Computed values

When HgTe (F-43m) is measured, the bulk modulus is 47.5 GPa (zincblende, low-temperature limit). revPBE+D3(BJ) predicts that cubic HgTe (F4̄3m, No. 216) has a bulk elastic modulus of 41 GPa.
When GeSe (Pnma) is measured, the bulk modulus is 37.9 GPa. LDA gives rocksalt GeSe a bulk elastic modulus of 70 GPa.
Measurements on Li1 Nb1 O3 (R3c) find a bulk modulus of 112 GPa. GGA-PBEsol predicts that Li1 Nb1 O3 (Cmcm, No. 63) has a bulk elastic modulus of 73 GPa.
GGA-PBE predicts that L12 NbIr₃ has a bulk elastic modulus of 318 GPa.